NbOSe (P6_3mc) / LDA / mean atomic volume 16.3 Å^3/atom
Ge5Si2C (P3m1), -0.5% biaxial strain in the (0001) plane, indexed on the ordered cell / LDA / density of states N(E) averaged over approximately EF ± 0.4 eV 0.112 states/eV per atom
AgP2VSe6 (C2) / r²SCAN+D3(BJ) / mean atomic volume 23.1 Å^3/atom [experiment: volume 23.35 Å³/atom (diffraction)]
C54 TiGe2, (010) surface plane, 10.7-Å-thick slab / LDA / electron work function 4.82 eV
ordered Ta0.5Nb0.5N (P-6m2) / PBEsol / density of states N(E) averaged over approximately EF ± 0.2 eV 0.198 states/eV per atom / average Fermi velocity 4.334 10⁵ m/s
Nb2CN (Pm), phosphorus-for-carbon substitution (PC) (site 1 of 3), site fraction 1/6 / PBEsol / cell parameter a 4.459 angstrom / lattice constant b 4.495 angstrom / c-axis length 7.072 angstrom / mean dopant–neighbour distance over the 6 closest atoms 2.413 angstrom / atomic volume change ΔΩ/Ω0 4.241 %
Ti5NiBPb2 (Amm2) / MACE-MPA-0 (machine-learned potential) / mean atomic volume 16.7 Å^3/atom
KLaRuO4 (I4mm), nitrogen-for-oxygen substitution (NO) (next to 1 Ru), +3% equibiaxial strain parallel to (001), N doping level 25% / PBEsol / density of states N(E) averaged over approximately EF ± 0.4 eV 0.814 states/eV per atom
NaH (I4/mmm), neutral Na vacancy, under +0.5% of biaxial strain in the (001) plane, 32-atom cell, H-rich / r²SCAN+rVV10 (remark: doubtful: it includes the strain energy of another functional's geometry) / formation energy 2.90 eV
chalcopyrite CuGaSe2, (110) surface plane, 3.9-Å-thick slab / vdW-DF2 (remark: doubtful: it includes the strain energy of another functional's geometry) / E_surf 0.30 J/m^2
cubic perovskite BaMoO3 (Pm-3m), neutral Mo vacancy, 40-atom cell / r2SCAN (remark: doubtful: the cell's symmetry or starting geometry may have kept it from a lower structure) / average outward relaxation of the first-neighbor shell around the defect 0.166 angstrom / largest host-atom relaxation distance 0.166 angstrom
In2AlGaSb4 (R3m), mercury-for-indium substitution (HgIn) (site 1 of 2), site fraction 1/8 / PBE / cell parameter a 4.531 angstrom / c-axis length 44.73 angstrom / mean dopant–neighbour distance over the 4 closest atoms 2.811 angstrom / atomic volume change ΔΩ/Ω0 -0.388 %